Simulation summary

Crystal & Space group & measured & Theory & Volume [Å³ per atom] \\
\hline
Ca1 La1 Rh2 & Fm$\bar{3}$m & - & r2SCAN meta-GGA & 21.2 \\
Ga3 Te3 Y10 & P$\bar{6}$2m & - & r2SCAN meta-GGA & 26.8 \\
Bi1 Ni2 Pd9 & P4/mmm & - & r2SCAN meta-GGA & 15.2 \\
C$_{16}$H$_{18}$CuO$_{10}$ & P$\bar{1}$ & volume 9.82 Å³/atom (293 K, diffraction) & r²SCAN+rVV10 & 9.0 \\
LaPt2Sb & Pnma & - & r2SCAN meta-GGA & 22.4 \\
B3 Cr1 Ta1 & Cmcm & - & r2SCAN meta-GGA & 9.0 \\
Ni2 Sb2 Ta1 & Pnma & - & r²SCAN+rVV10 & 19.1 \\
Ba1 Pt2 Sb1 Sn1 & P2$_{1}$/m & - & r2SCAN meta-GGA & 24.2 \\
Co1 Ga2 Pd1 & P4/mmm & - & r2SCAN meta-GGA & 13.1 \\
C$_{26}$H$_{16}$CuN$_{4}$O$_{4}$ & P$\bar{1}$ & - & r²SCAN+rVV10 & 10.3 \\
Cu2 La3 Sn2 & Immm & - & r2SCAN meta-GGA & 27.6 \\
defect chalcopyrite MnGa$_{2}$Se$_{4}$ & - & volume 24.76 Å³/atom (diffraction) & r2SCAN meta-GGA & 25.2 \\
In1 Mg5 & Cmmm & - & r2SCAN meta-GGA & 22.4 \\
Cl6 Hg1 K2 U1 & R3 & - & r²SCAN+U & 37.6 \\
Br8 Co2 Cu1 Rb1 & P$\bar{3}$ & - & r²SCAN+U+rVV10 & 27.7 \\
Ir19 P12 Y5 & P$\bar{6}$2m & - & r2SCAN meta-GGA & 15.2 \\